Calculated properties

With r2SCAN, we obtain for BaCaFeN₂ in #12 a bulk modulus of 57 GPa.

With HSE06, on the structure from r2SCAN+U, we obtain for RbNa₂CrO₄ in #11 an ε_∞ of 2.70.

With r2SCAN, we obtain for GdRhIn₂ in #63 a bulk modulus of 94 GPa.

Calculations on Bi₄GeTe₇ in #164 with r2SCAN+D4 yield a magnetic moment per atom of 0.00 Bohr magnetons per atom.

Calculations on AlN with r2SCAN, static, by perturbation theory yield a static SHG coefficient d for parallel polarizations in the optimal direction of 3.63 pm/V and a zero-frequency second-order non-linear optical coefficient d of the powder of 1.56 pm/V.

With r2SCAN+rVV10, we obtain for Al2SiTe in Pna21 a ρ of 3.32 g cm⁻³ and a cohesive energy E_c of 3.87 eV atom⁻¹.

With HSE06, we obtain for Na₂Er₂B₂TeO₁₀ in #14 (remark: 4f levels left out) a theoretical E_g (direct) of 5.10 eV.

Calculations on CaGa₂I₆ in #146 with a photodiode's simulation (drift-diffusion, with HSE06's gap and AMSET on r2SCAN's bands) yield a photodetector bandwidth of 0.63 GHz, a product of 3 dB bandwidth and QE of 0.63 GHz, a photocurrent density at saturation of 29.0 A/cm² and a QE (λ = 355 nm) of 100 %.

With Meep, on r2SCAN, we obtain for TaMnCo₄ in #216 a wire-grid polarizer extinction ratio at 365 nm of 36.3 dB and a wire-grid polarizer transmittance at 365 nm of 66 %.

Calculations on a (100) slab of NiPdTe in #62 (NSP calculation) with r2SCAN yield a γ_surf of 0.81 J m⁻².

With a model fitted to full electron-phonon transport (PBEsol, on bands fitted to HSE06's, with spin-orbit coupling), we obtain for Ba₂SnSe₂S₂ in #40 a maximum p-type power factor (direction-averaged, from a model fitted to full matrix elements) of 3.9 μW/(cm K²) and a maximum n-type power factor (direction-averaged, from a model fitted to full matrix elements) of 1.8 μW/(cm K²).

With r2SCAN, we obtain for Y₅Ag₂Bi in #140 a volume of 27.5 Å³ per atom.

With DD-r2SCANH with spin-orbit coupling, we obtain for Cs₂In₄O₇ in #162 a DD-r2SCANH minimum direct gap minus fundamental gap of 0.09 eV.

Calculations on 1T-TiS₂ with vdW-DF3-opt2 yield a volume of 18.6 Å³ per atom. When TiS2 (P-3m1) is measured, the volume is 19.14 Å³/atom (diffraction).

With r2SCAN, we obtain for CaLaGe2 in Amm2 a theoretical band gap of 0.00 eV.

With r2SCAN+rVV10, we obtain for NaBiTe₂ in #166 (remark: without LO-TO splitting) a maximum zone-center phonon frequency (no LO-TO splitting) of 148 cm^-1.

With HSEsol, we obtain for ordered ZnTe₀.₅S₀.₅ in #122 a volume of 23.2 Å³ per atom.

Calculations on Ca3ZnO4 in Cm with r2SCAN yield a ρ of 3.40 g cm⁻³, an E_hull (compound itself excluded from the hull) of 151 meV/atom and a cohesive energy E_c of 5.06 eV atom⁻¹.

Calculations on the (021) surface of Hf2ZnN in Cmcm with r2SCAN+rVV10 yield a γ_surf of 2.42 J m⁻².

Calculations on LiHgPO4 in P-421m with r2SCAN yield a ρ of 5.86 g cm⁻³, an E_hull (compound itself excluded from the hull) of -5 meV/atom and a cohesive energy E_c of 4.34 eV atom⁻¹.

Calculations on ZrSnO4 in Cmmm with r2SCAN yield a phononic thermal conductivity κ_ph parallel to the crystallographic a axis at 300 K from the BTE at the r2SCAN level of 24.23 W/mK, a lattice contribution to the thermal conductivity along b at 300 K (Boltzmann transport, r2SCAN meta-GGA) of 25.89 W/mK, a c-axis κ_lat at 300 K from first-principles Boltzmann transport (r²SCAN) of 39.19 W/mK, a thermal-conductivity-weighted median phonon mean free path at 300 K from r2SCAN BTE calculations of 63.1 nm, a direction-averaged phonon thermal conductivity of the isotopically pure crystal at 300 K from the Boltzmann transport equation with r2SCAN of 30.62 W/mK and a four-phonon scattering rate of heat-carrying phonons normalized to their total rate at 300 K (Boltzmann equation, r2SCAN functional) of 3.7 %.

Calculations on chalcopyrite CuGaTe₂ with Boltzmann equation in the hybrid HSE06 yield a relative coherence contribution to the lattice thermal conductivity at 300 K (BTE, HSE06) of 1.00 %, an anisotropy factor κ_lat(max)/κ_lat(min) at T = 300 K from the BTE with the HSE06 hybrid functional of 1.05, a HSE06 Boltzmann-transport lattice thermal conductivity κ_l along the poorest-conducting direction at 300 K of 9.78 W/mK, an average fractional linewidth Γ/ω at T = 300 K from the HSE06 phonon BTE of 1.10 % and an average lattice thermal conductivity at 300 K (HSE06) of 9.9 W/mK. As measured, it has a thermal conductivity of 6.4 W/(m K) (chalcopyrite).

With r2SCAN, we obtain for a (110) slab of chalcopyrite MgSiP₂ an ionization potential (IP) of 5.64 eV.

With r2SCAN, we obtain for a (201) slab of Nb₆RhPd in #200 a work function of 4.00 eV.

Calculations on Zn₂VO₄ in #91 with r2SCAN yield a ρ of 5.53 g cm⁻³, an E_hull (compound itself excluded from the hull) of 23 meV/atom and a cohesive energy E_c of 4.76 eV atom⁻¹. In the lab, Zn2VO4 (Fd-3m) shows a density of 5200 kg/m³.

Calculations on CsIr2P2 in I4/mmm with the bands' velocities (r2SCAN, with PBEsol's spin-orbit correction) yield a ħω_p (r²SCAN) of 3.34 eV.

With anisotropic Eliashberg theory in PBEsol, we obtain for LiSn₃Se₄ in #139 a T_c obtained by solving the anisotropic Eliashberg equations of 5.6 K.

Calculations on ordered Mg₀.₅Zn₀.₅Te in #115 with DD-r2SCANH with spin-orbit coupling yield a theoretical band gap of 2.67 eV.

Calculations on CsZnAuSe2 in Cmme (temperature: 900, carriers: electrons, doping: 19) with r2SCAN yield a P-wave modulus M as provided to AMSET of 37 GPa.

With r2SCAN, we obtain for face-centered cubic Zr a bulk modulus of 89 GPa. As measured, Zr (hcp, P63/mmc) has a bulk modulus of 94.9 GPa.

With r2SCAN, we obtain for Sc2Hf3Ge4 in P21/c a Young's modulus of elasticity of 171 GPa.

With rev-vdW-DF2, we obtain for Bi2Te3-type In₂Te₃ in #166 a formation enthalpy of -0.24 eV atom⁻¹. When In2Te3 (F-43m) is measured, the formation enthalpy is -45.8 kcal/mol (298 K).